DFT results

Formula & Space group & Case & Functional & Remark & Highest Γ-point phonon frequency [cm^-1] & lab value \\
\hline
tetragonal SrC2 & I4/mmm & - & r²SCAN & without LO-TO splitting & 1904 & highest zone-centre phonon 1847 cm⁻¹ (powder, Raman) \\
wurtzite CuCl & P63mc & +2% uniaxial strain along [1-100] & GFN1-xTB (tight binding) & without LO-TO splitting & 254 & unstrained CuCl (F-43m): highest zone-centre phonon 166 cm⁻¹ (4.2 K, inelastic neutron scattering) \\
GaAl2Sb2As & P3m1 & - & PET-OMat-S (machine-learned potential) & without LO-TO splitting & 347 & - \\
gallium(III) antimonide & - & - & LDA & without LO-TO splitting & 230 & highest zone-centre phonon 225.6 cm⁻¹ (zinc blende, Raman scattering) \\
ZnHgSSe & P3m1, no. 156 & - & PET-OMat-S (machine-learned potential) & without LO-TO splitting & 278 & - \\
AlGaIn2O6 & P-6m2, no. 187 & - & PBEsol & without LO-TO splitting & 730 & - \\
Zr2Zn & I4/mmm, no. 139 & - & LDA & without LO-TO splitting & 190 & - \\
KTaS3 & R3c & - & vdW-DF-cx & without LO-TO splitting & 490 & - \\